First-principles data

Formula & Symmetry & experimental value & Method & Result \\
\hline
anatase HfO2 & I41/amd & HfO2 (P21/c): Debye temperature 484 K (polycrystal, from elastic constants, from sonic-resonance elastic moduli); HfO2 (phase not stated): Poisson's ratio 0.2 & PBEsol & elastic constant C33 233.7 GPa; elastic constant C44 26.89 GPa; Poisson's ratio (Hill average) 0.385; longitudinal speed of sound in a polycrystal 5.570 km/s; transverse speed of sound in a polycrystal 2.413 km/s; elastic Debye temperature 338.6 K \\
TaAl & C2/m & TaAl (phase not stated): formation enthalpy -19.2 kcal/mol, or -0.416 eV/atom (298 K) & PBEsol & energy of formation -0.11 eV per atom \\